Simulation summary

Compound & Space group & experiment & Method & Shear elastic modulus [GPa] & E-modulus [GPa] \\
\hline
Hf$_{6}$CoGa$_{2}$ & P$\bar{6}$2m, No. 189 & - & DFT (r2SCAN) & 68 & 173 \\
ZrCu$_{2}$Al$_{5}$ & I4/mmm, No. 139 & - & DFT (r2SCAN) & 79 & 194 \\
Zn$_{3}$NiSn$_{4}$P$_{16}$O$_{48}$ & P1, No. 1 & - & DFT (r2SCAN) & 20 & 49 \\
RbDyMgSe$_{3}$ & Cmcm, No. 63 & - & r2SCAN+rVV10 & 17 & 42 \\
magnesium chromite & Fd$\bar{3}$m, No. 227 & - & DFT (r2SCAN) & 75 & 198 \\
NaFeSnO$_{4}$ & Pmc2$_{1}$, No. 26 & - & r2SCAN+U & 76 & 193 \\
V$_{3}$Te$_{2}$ & I4/mmm, No. 139 & - & DFT (r2SCAN) & 22 & 56 \\
Cu2V2O7 & Fdd2 & - & DFT (r2SCAN) & 30 & 81 \\
2H-zinc sulfide & - & shear modulus 33.3 GPa (single crystal), Young's modulus 87.3 GPa (single crystal) & DFT (r2SCAN) & 35 & 92 \\
Lu17Al6RuO36 & P1 & - & DFT (r2SCAN) & 78 & 202 \\
Tl$_{2}$MnGeTe$_{4}$ & I$\bar{4}$2m, No. 121 & - & DFT (r2SCAN) & 12 & 31 \\
LiMg$_{3}$(PO$_{4}$)(P$_{2}$O$_{7}$) & Pnma, No. 62 & - & DFT (r2SCAN) & 56 & 140 \\